{"formula": "CsRbS2", "sg": "Imm2", "xc": "GGA-PBEsol", "volume [Å³ per atom]": 38.7}
{"formula": "Y3Rh2NiIn3", "sg": "P-62m", "xc": "GGA-PBEsol", "volume [Å³ per atom]": 20.1}
{"formula": "La2Rh3Hg", "sg": "R-3m", "xc": "PET-MAD-S 1.6 (machine-learned potential)", "volume [Å³ per atom]": 20.1}
{"formula": "ordered Sn0.25Ge0.75", "sg": "R-3", "xc": "GGA-PBEsol", "volume [Å³ per atom]": 23.3}
{"formula": "ordered Cd0.2Hg0.4Zn0.4S", "sg": "R3m", "xc": "GGA-PBEsol", "volume [Å³ per atom]": 22.7}
{"formula": "CdInGaSe2Te2", "sg": "C2", "xc": "HSE", "volume [Å³ per atom]": 31.5}
{"formula": "Ca2MgWN4", "sg": "Pmn21", "xc": "GGA-PBEsol", "volume [Å³ per atom]": 15.2}
{"formula": "ZnCd5Se3S3", "sg": "Pm", "xc": "PET-MAD-S 1.6 (machine-learned potential)", "volume [Å³ per atom]": 26.0}
{"formula": "CoAg2Cu3", "sg": "P-3m1", "xc": "EAM (force field)", "volume [Å³ per atom]": 13.9}
{"formula": "Sb2S2Te", "sg": "R-3m", "xc": "r²SCAN+D3(BJ)", "volume [Å³ per atom]": 26.8}
{"formula": "ordered InSe0.75S0.25", "sg": "P1", "xc": "rev-vdW-DF2", "volume [Å³ per atom]": 26.0}
{"formula": "ZrTiTaGe2", "sg": "Cmmm", "xc": "HSE", "volume [Å³ per atom]": 17.1}
{"formula": "Ag7Sn3", "sg": "C2/m", "xc": "PET-OMat-S (machine-learned potential)", "volume [Å³ per atom]": 20.0}
{"formula": "ordered Al0.5Ga1.5Te5", "sg": "P1", "xc": "HSE06+D3", "volume [Å³ per atom]": 32.7}
{"formula": "Ba3EuH4Cl4", "sg": "I4mm", "xc": "r²SCAN", "volume [Å³ per atom]": 22.2}
{"formula": "TiV5Ag8", "sg": "Amm2", "xc": "GGA-PBEsol", "remark": "doubtful", "volume [Å³ per atom]": 15.6}
{"formula": "Sc3InBi2O4", "sg": "Amm2", "xc": "MACE-MPA-0 (machine-learned potential)", "volume [Å³ per atom]": 18.3}
{"formula": "GdCoPbSi2", "sg": "Fmm2", "xc": "PET-OMat-S (machine-learned potential)", "volume [Å³ per atom]": 19.2}
{"formula": "tetragonal YNbO4", "sg": "I41/a", "xc": "r²SCAN", "volume [Å³ per atom]": 12.4, "experiment": "YNbO4 (C2/c): volume = 12.36 Å³/atom (diffraction)"}
{"formula": "Cr4CuTe8", "sg": "F-43m", "xc": "HSE", "volume [Å³ per atom]": 26.4}
{"formula": "sulvanite-type Cu3VSe4", "xc": "r²SCAN", "volume [Å³ per atom]": 21.8}
{"formula": "YCuOS", "sg": "P4/nmm", "xc": "r²SCAN", "volume [Å³ per atom]": 15.1}
{"formula": "Pd11PtAl4", "sg": "Amm2", "xc": "GGA-PBEsol", "volume [Å³ per atom]": 14.3}
{"formula": "W2Pt4Ni3", "sg": "C2/m", "xc": "r²SCAN", "volume [Å³ per atom]": 13.7}